| formula | symmetry | system | experiment | method | remark | result |
|---|---|---|---|---|---|---|
| rhombohedral Ba2CuO2Cl | No. 166 | +1.5% axial strain in the [0001] direction | - | AM05 | - | strain energy 0.855 meV atom⁻¹; uniaxial stress (+ tensile, − compressive) 0.732 GPa |
| collapsed tetragonal CaFe2As2 | I4/mmm | - | - | PET-OMAD-S (machine-learned potential) | without LO-TO splitting | highest Γ-point phonon frequency 329 1/cm |
| Cs2HfI6 | Fm-3m | - | - | HSE06 | - | computed electronic band gap 3.11 eV |
| tetragonal RhCuAl4 | No. 97 | - | - | PBEsol | - | volume 14.9 A^3/atom |
| beta-MoB2 | R-3m | - | a = 3.012, c = 20.94 Å (powder XRD), density 7.12 g/cm³ (rhomb) | PBEsol | - | lattice parameter along the a axis 3.000 angstrom; c-axis lattice parameter 20.80 angstrom; D_calc 7.226 g/cm^3; average nearest-neighbour interatomic distance 1.928 angstrom; shortest center-to-vertex distance in the Mo coordination polyhedron 2.210 angstrom; longest center-to-vertex distance in the Mo coordination polyhedron 2.356 angstrom |
| palladium (Pd) | - | at 4 GPa | Pd (Fm-3m) at ambient pressure: volume 14.75 Å³/atom (diffraction) | AM05 | - | volume 14.3 A^3/atom |
| cubic diamond (carbon) | - | at 20 GPa | C (diamond, Fd-3m) at ambient pressure: smallest direct gap 7.3 eV (Γ25'v to Γ15c) | r2SCAN | - | computed min. direct gap 5.960 eV |
| cubic ordered Cs0.25Rb0.75Cl | No. 221 | - | - | PBEsol | - | Voigt–Reuss–Hill shear modulus 7.80 GPa; modulus of elasticity (Hill average) 20.14 GPa; highest Gamma-point phonon wavenumber of the calculated cell 139.2 1/cm; ΔH_mix relative to RbCl (Fm-3m) and CsCl (Fm-3m) 9.208 meV atom⁻¹; VRH Poisson's ratio 0.290; speed of sound (longitudinal, polycrystalline) 2.970 km s⁻¹ |
| B2 MgLa | Pm-3m | +2% uniaxial strain along [001], other dimensions held | - | LDA | without LO-TO splitting | highest Γ-point phonon frequency 203 1/cm |
| cubic Li2AuGe | No. 216 | - | a = 6.17 Å (diffraction) | r2SCAN | - | lattice parameter along the a axis 6.170 angstrom; D_calc 8.014 g/cm^3; average nearest-neighbour interatomic distance 2.672 angstrom |
| zinc-blende InSb | F-43m | - | band gap 0.18 eV (cubic, 300 K) | r2SCAN+rVV10 | doubtful: the gap is so narrow that the bands may be crossed or inverted | computed min. direct gap 0.088 eV |
| cristobalite-type boron orthophosphate | No. 82 | under biaxial strain of +1.5% in the (110) plane | - | PBEsol | - | speed of sound (longitudinal, polycrystalline) 7.019 km s⁻¹; transverse elastic wave velocity in the polycrystal 4.718 km s⁻¹; θD from the mean sound velocity 691.4 K |
| B2AlN3 | I-4m2 | - | - | LDA | - | computed electronic band gap 3.15 eV |
| scheelite-type BaMoO4 | I41/a | at 12 GPa | - | r2SCAN | doubtful | hole effective mass (harmonic mean over directions) 2.564 mₑ |
| perovskite barium metastannate | - | - | band gap 3.0 eV (perovskite, approximate) | GW (G₀W₀@PBE) | - | computed electronic band gap 2.15 eV |
| Hg2SeTe | P-4m2 | - | - | PBEsol | - | B0 46 GPa |
| tetragonal ZrTi2HfN4 | No. 99 | fixed ZrTi2NbN4 cell | - | PBEsol | - | electronic density of states near the Fermi level (within about 0.2 eV) 0.365 states/eV per atom |
| gallium monoarsenide (GaAs) | - | - | band gap 1.42 eV (300 K, bulk) | PBE | - | computed min. direct gap 0.495 eV |
| cubic zinc monoxide (ZnO) | No. 216 | - | ZnO (wurtzite, P63mc): hole mass 0.59 m_e (single value) | r2SCAN | - | hole effective mass (harmonic mean over directions) 0.512 mₑ |
| Li2CaGeO4 | I-42m | +1.5% biaxial strain in the (001) plane | - | PBEsol+D3 | - | strain energy 2.677 meV atom⁻¹; avg. in-plane stress (+ = tension) 2.650 GPa |
| tetragonal TiMoN | No. 109 | - | - | r2SCAN | - | volume 12.0 A^3/atom |
| hexagonal ordered Mg0.5Zn0.5O | No. 187 | under biaxial strain of +2% in the (0001) plane | Mg0.5Zn0.5O (alloy, P63mc): band gap 4.5 eV (film) | GW (G₀W₀@PBE) | - | computed electronic band gap 2.84 eV |
| trigonal TiHfCN | No. 156 | - | - | PBE | - | electronic density of states near the Fermi level (within about 0.2 eV) 0.398 states/eV per atom; ⟨vF⟩ 4.007 10⁵ m/s; Drude plasma energy ħω_p averaged over directions 4.199 eV; free-carrier plasma energy in the ab plane 3.539 eV; free-carrier plasma energy in the c direction 5.276 eV; direction-averaged ρλ 12.88 10⁻¹⁶ Ω m² |
| cubic Li2AgAl | No. 216 | - | - | LDA (VWN) | - | electronic density of states near the Fermi level (within about 0.2 eV) 0.323 states/eV per atom; ⟨vF⟩ 9.931 10⁵ m/s |